[r²SCAN] triclinic CaMg₅Ta₂O₂N₆ [P1]: E_form = -1.72 eV per atom
[r²SCANh] B1 CaTe: E_form = -1.97 eV per atom; vs experiment: formation enthalpy = -272.1 kJ/mol
[PBEsol] rhombohedral TiNb₆Al (022̄1) [R3̄m]: surface formation energy = 2.42 J m-2
[r²SCAN] orthorhombic Ag₈BrCl [Amm2]: spectral bandwidth of optical hyperbolicity = 1.40 eV, chroma √(a*² + b*²) = 12, L* value = 72, a* = 8, b* color value (+ yellow, − blue) = 9, minimum principal-axis plasma energy ħω_p,min = 0.70 eV
[r²SCAN] trigonal Pt₂Ga₃ (022̄1) [P3̄m1]: E_vac − EF = 4.39 eV
[r²SCAN] orthorhombic Hf₂TaPt₆ [Cmcm]: cell volume per atom = 16.8 Å³/atom
[r²SCAN] MgTa2B6 [R-3m]: magnetic moment per atom = 0.00 μB/atom
[r²SCAN] double perovskite Ca₃WO₆ (1 0 1̄): surface formation energy = 1.15 J m-2
[isotropic Eliashberg theory in PBEsol] hexagonal TiVAl₄B₁₂ [P6mm]: superconducting transition temperature from isotropic Eliashberg theory = 2.7 K
[HSE06] trigonal YZr₂Co₂NiSb₃ [P3m1]: calculated minimum vertical gap between the valence and conduction bands = 1.22 eV
[r²SCAN+U] NiO(OH) [Cm]: D_calc = 4.64 g/cc; vs experiment: NiO(OH) (β): density = 4.62 g/cm³ (powder, X-ray diffraction)
[HSE06] Be3WN4 [P-43m], temperature: 300, grain: 20: BTE-predicted c-direction phonon thermal conductivity κph at 300 K in HSE06 = 57.46 W/(m·K)
[HSE06] tetragonal LuTaO₄ [I4₁md]: magnetic moment per atom = 0.00 μB/atom
[r²SCAN] hexagonal FeB [P6̄m2]: E_form = 0.06 eV per atom; vs experiment: FeB (Pnma): formation enthalpy = -71.2 kJ/mol (powder, 298 K)
[r²SCAN] tetragonal SrMnBiH (1 0 3) [P4/nmm] (remark: may be polar): surface formation energy = 0.69 J m-2
[r²SCAN+U] rhombohedral GaMoO₃ [R3m]: E_form = -2.06 eV per atom
[r²SCAN] orthorhombic Li₂CuVSe₂S₂ [Cmm2]: D_calc = 3.18 g/cc, energy above the lowest-energy combination of other phases = 47 meV atom⁻¹, atomization energy per atom = 3.82 eV per atom
[r²SCAN] PtGeO4 [P2/m]: bulk modulus K = 249 GPa
[r²SCAN+U+rVV10] TiV2O7 [Pa-3] (remark: without LO-TO splitting): highest phonon wavenumber at q = 0 (without LO–TO splitting) = 1056 cm⁻¹
[HSE06+D3] orthorhombic Y₃AlS₆ [Cmc2₁]: magnetic moment per atom = 0.00 μB/atom
[r²SCAN+rVV10] zinc-blende AlSb, temperature: 600: highest principal lattice thermal conductivity (LTC) at 600 K from an r2SCAN phonon BTE calculation = 22.90 W/(m·K), directionally averaged lattice thermal conductivity κl at 600 K for a monoisotopic composition (Peierls–Boltzmann equation, r2SCAN) = 23.24 W/(m·K), Γ_4ph/Γ_total of heat-carrying phonons at 600 K (r2SCAN, BTE) = 32.8 %, phonon mean free path at 50% cumulative lattice thermal conductivity at 600 K (BTE, r2SCAN) = 138.6 nm, BTE-calculated LTC along the a axis at 600 K using r2SCAN = 22.90 W/(m·K), lattice thermal conductivity along the b axis at 600 K (BTE, r2SCAN) = 22.90 W/(m·K)
[r²SCAN+U] triclinic Co₂V₂O₇ [P1̄]: elastic shear modulus = 32 GPa, Young's modulus = 84 GPa
[r²SCAN+rVV10] triclinic (NO₂)W₂F₁₃ (1 1 0) [P1̄]: surface formation energy = 0.13 J m-2
[r²SCAN] Mn2Pd5Sn [Pbam], (010) surface: surface formation energy = 1.48 J m-2